Simulation summary

r²SCAN predicts that a germanium dopant on a gallium site (site 4 of 5) in Al3 Ga5 N5 P3 [P3m1] (1 in 15) has a density of states within about 0.4 eV of the Fermi level of 0.094 states/eV per atom.
r²SCAN gives a zinc dopant on a niobium site in cubic BaNbO₃ (1 in 8) a lattice constant a of 4.099 Å, a mean distance from the doped site to its 6 nearest neighbours of 2.132 Å and a change in volume per atom of -0.102 %.
HSE gives beta-dichromium nitride [P-31m] a density of states within about 0.2 eV of the Fermi level of 0.604 states/eV per atom.
WC predicts that the (10-10) surface of Ag3Sn [P63/mmc] (10.3 Å film) (remark: doubtful: it includes the strain energy of another functional's geometry) has a surface energy of 0.80 J/m2.
r²SCAN+rVV10 gives Cr1 Ni3 Pt1 [C2/m] (remark: doubtful: a missing or small moment may come from starting with too little spin, or none) a formation energy of 0.03 eV/atom.
HSE gives CSi2Ge [Pmn21] (remark: doubtful: it includes the strain energy of another functional's geometry) an energy of mixing from CSi3 and CGe3 in the Pmmn structure of 7.753 meV/atom.
GGA-PBEsol predicts that the (0001) surface of Ti3Mo2 [R-3m] (4.6 Å film) has a density of states within about 0.2 eV of the Fermi level of 1.483 states/eV per atom.
DFT-LDA predicts that a molybdenum dopant on a gold site in δ-AuSn [P6₃/mmc] (1 in 16) (remark: doubtful: it includes the strain energy of another functional's geometry) has a substitution energy of 1.77 eV.
SevenNet-l3i5 (machine-learned potential) gives Zn8Se3Te5 [Cm] a formation energy of -0.54 eV/atom.
PBEsol+DMFT gives the (001) facet of Co4 In1 S8 [F-43m] (9.6 Å film) a computed band gap of 0.00 eV.
r²SCAN predicts that lutetium oxyselenide [P-3m1] has a computed smallest direct gap of 2.628 eV.
HSE predicts that Bi3 In1 Ni2 [P4₂/mcm] has a density of states within about 0.4 eV of the Fermi level of 0.398 states/eV per atom.
PBEsol+SOC predicts that Ni substituting for Zn (site 1 of 2) in ZnAs2 [P21/c] (1 in 8) (remark: doubtful: the moment doesn't fit the electron count, so bands are partly filled on this k-mesh) has a net spin moment of the cell of 0.542 μB, a largest spin moment on one atom of 0.261 μB and a largest orbital moment on one atom, in size of 0.024 μB.
EAM (force field) gives the (110) surface of Ti2Fe [I4/mmm] (12.5 Å film) a surface energy of 1.62 J/m2.
r²SCAN predicts that the (110) facet of Cr1 Pd3 Ti4 [P4/mmm] (8.3 Å film) has a density of states within about 0.2 eV of the Fermi level of 0.821 states/eV per atom, a spin polarisation near the Fermi level of 3.94 % and a largest spin moment on one atom of 3.135 μB.
Measurements on undoped Bi2 Cl1 Gd1 O4 (P4/mmm) find a band gap of 2.34 eV (powder, diffuse reflectance). GGA-PBEsol gives a tin dopant on a bismuth site in Bi2 Cl1 Gd1 O4 [P4/mmm] (under -3% of biaxial strain in the (001) plane, 12.5% Sn) a computed widest gap near the Fermi level of 0.391 eV and a computed gap between filled and empty levels of 0.349 eV.
r²SCAN predicts that Au3GaAl2 [P21/m] has a lattice constant a of 6.276 Å, a lattice constant b of 3.466 Å and a lattice constant c of 9.681 Å.
Experiment gives Ba2IrO4 (I4/mmm) an ordered moment of 0.34 μB (for Ir, muon spin rotation). r²SCAN+D3(BJ)-ATM gives Ba2IrO4 [P4/mmm] (remark: not the ground state) a largest spin moment on one atom of 1.357 μB.
r²SCAN predicts that Ag2 S4 Sn1 Ti1 [Pmn2₁] (remark: doubtful) has a hole mass (harmonic mean over directions) of 1.265 m_e.
HSE gives Hf substituting for Ti in Zr5TiN6 [P-3m1] (1 in 4) a density of states within about 0.4 eV of the Fermi level of 0.280 states/eV per atom.
r²SCAN predicts that Co1 Ga1 Ni1 Sc1 [F-43m] has a lattice constant a of 5.995 Å.
GGA-PBEsol predicts that a neutral Si vacancy (site 2 of 3) in La2MnIr3Si4 [P-4m2] (30-atom cell, from the pure elements) has a formation energy of 2.58 eV.
GGA-PBEsol predicts that B1 F6 K2 [Cm] has a density of states within about 0.4 eV of the Fermi level of 0.282 states/eV per atom.
PET-OMat-S (machine-learned potential) predicts that AlIn3Ga2Te6 [Cm] has a shear modulus (Hill average) of 17.23 GPa, a Young's modulus (Hill average) of 44.81 GPa, a highest zone-centre vibration of the computed cell of 197.7 cm⁻¹, an energy of mixing from In2GaTe3 and Al2GaTe3 in the C2/m structure of -2.068 meV/atom, a Poisson's ratio (Hill average) of 0.300 and a longitudinal speed of sound in a polycrystal of 3.135 km/s.
HSE predicts that a neutral vacancy on the nickel sublattice (next to 8 Al) in Al5 Cu1 Ir1 Ni3 [P4mm] (40-atom cell) has a density of states within about 0.4 eV of the Fermi level of 0.237 states/eV per atom.
MS-B86bl predicts that a germanium dopant on an aluminum site (site 1 of 2) in Al2 In1 P3 [R3] (1 in 16) has a net spin moment of the cell of 0.995 μB and a largest spin moment on one atom of 0.144 μB.
optB88-vdW gives the (101) facet of Ge2 Nb1 Ru3 [P4/mmm] (8.6 Å film) a density of states within about 0.2 eV of the Fermi level of 0.657 states/eV per atom.
HSE gives the (100) facet of B1 La1 S3 [P2₁/m] (20.1 Å film) a mean distance to the nearest neighbour of 2.024 Å, a distance between the film's outermost nuclei of 18.59 Å and a shortest distance between two atoms of 1.791 Å.
HSE gives the (11-20) facet of Ag2 Cl6 Mn1 Pb1 [R-3] (13.3 Å film) an electron affinity of 3.14 eV.
r²SCAN gives Ir3 Ni1 Zr2 [R-3m] a density of states within about 0.4 eV of the Fermi level of 0.927 states/eV per atom.
PET-OMat-S (machine-learned potential) gives In4AlGa5As8Bi2 [C2] a transverse speed of sound in a polycrystal of 2.229 km/s and an elastic Debye temperature of 243.1 K.
PBEsol+D3 gives the (11-20) surface of Mg2Cd3Te5 [R3m] (6.9 Å film) (remark: doubtful: it includes the strain energy of another functional's geometry) a surface energy of 0.48 J/m2.